DFT results

Calculations on triclinic BaGa2(P2O7)2 [P-1, no. 2] with r2SCAN yield a volume of 13.1 Å³/atom.
Calculations on monoclinic Ag2Ga2TeSe3 [C2, no. 5] with r2SCAN+rVV10 yield a volume of 25.8 Å³/atom.
Calculations on monoclinic SrAlTaO5 [C2/c, no. 15] with r2SCAN yield a volume of 13.3 Å³/atom.
Calculations on WO3 [Cmcm] with r2SCAN yield a volume of 14.0 Å³/atom. When WO3 (P21/c) is measured, the volume is 13.24 Å³/atom (diffraction).
Calculations on Sr2PdTiO6 [I4/m] with r2SCAN yield a volume of 12.0 Å³/atom.
Calculations on Cr3Si-type Mo3Si with r2SCAN yield a volume of 14.6 Å³/atom. Experimentally, Mo3Si (Pm-3n) has a volume of 14.64 Å³/atom (diffraction).
With r2SCAN, we obtain for cubic CsTlF3 [Fm-3m, no. 225] a volume of 21.9 Å³/atom.
Calculations on TiO [P-62m] with r2SCAN+U yield a volume of 10.5 Å³/atom. Experimentally, TiO (Fm-3m) has a volume of 9.11 Å³/atom (diffraction).
With r2SCAN, we obtain for BaMo2O5(SeO3)2 [Cmc21] a volume of 15.5 Å³/atom.
With r2SCAN+U, we obtain for tetragonal MgV4O9 [P4/n, no. 85] a volume of 11.5 Å³/atom.
Calculations on orthorhombic BaMgH4 [Cmcm, no. 63] with r2SCAN yield a volume of 13.5 Å³/atom.
Calculations on rhombohedral Ca2PI [R-3m, no. 166] with r2SCAN+rVV10 yield a volume of 29.2 Å³/atom. In experiments on it, the volume is 29.75 Å³/atom (diffraction).
With r2SCAN+rVV10, we obtain for MoTe2 [P-6m2] a volume of 26.1 Å³/atom. Experimentally, MoTe2 (P63/mmc) has a volume of 24.96 Å³/atom (diffraction).
With r2SCAN+rVV10, we obtain for NaCl-type ThSe a volume of 26.0 Å³/atom. Experiment gives it a volume of 25.19 Å³/atom (diffraction).
Calculations on cubic Mg3CdS4 [P-43m, no. 215] with r2SCAN yield a volume of 23.3 Å³/atom.
With r2SCAN, we obtain for orthorhombic Ba2SrF6 [Immm, no. 71] a volume of 18.6 Å³/atom.
Calculations on monoclinic Ba2Ir3O8 [C2/m, no. 12] with r2SCAN yield a volume of 15.1 Å³/atom.
With r2SCAN, we obtain for cubic V3Co [Pm-3n, no. 223] a volume of 12.3 Å³/atom.
With r2SCAN, we obtain for hexagonal YZn5 [P6/mmm, no. 191] a volume of 16.6 Å³/atom. As measured, YZn5 (P6/mmm) has a volume of 17.00 Å³/atom (diffraction).
With r2SCAN, we obtain for ZnSe [R3m] a volume of 22.8 Å³/atom. In experiments on ZnSe (F-43m), the volume is 22.76 Å³/atom (diffraction).
Calculations on hexagonal MnRuAs [P-62m, no. 189] with r2SCAN yield a volume of 14.8 Å³/atom. Experimentally, it has a volume of 14.76 Å³/atom (diffraction).
Calculations on orthorhombic LiNdGeO4 [Pbcn, no. 60] with r2SCAN yield a volume of 11.8 Å³/atom. Experimentally, LiNdGeO4 (Pbcn) has a volume of 11.72 Å³/atom (diffraction).
Calculations on rhombohedral FeInF6 [R-3, no. 148] with r2SCAN+U yield a volume of 13.6 Å³/atom.
Calculations on Ba2P7Cl [P21/m] with r2SCAN+rVV10 yield a volume of 25.2 Å³/atom. Experimentally, Ba2P7Cl (P21/m) has a volume of 25.27 Å³/atom (diffraction).
Calculations on orthorhombic Zn(AsF6)F [Imma, no. 74] with r2SCAN yield a volume of 14.1 Å³/atom.
Calculations on Cs2NaAuF6 [I4/mmm] with r2SCAN yield a volume of 18.3 Å³/atom.
Calculations on triclinic CuMgP2O7 [P-1, no. 2] with r2SCAN yield a volume of 10.7 Å³/atom.
Calculations on rhombohedral Ca3MoO6 [R-3, no. 148] with r2SCAN yield a volume of 13.8 Å³/atom.
Calculations on triclinic La8Cu3O16 [P1, no. 1] with r2SCAN yield a volume of 13.6 Å³/atom.
Calculations on cubic Cu6TaNbSe8 [F-43m, no. 216] with r2SCAN yield a volume of 22.7 Å³/atom.
With r2SCAN, we obtain for orthorhombic Sr2PN3 [Cmce, no. 64] a volume of 14.4 Å³/atom.
Calculations on rhombohedral InCr3VTe8 [R3m, no. 160] with r2SCAN+rVV10 yield a volume of 28.0 Å³/atom.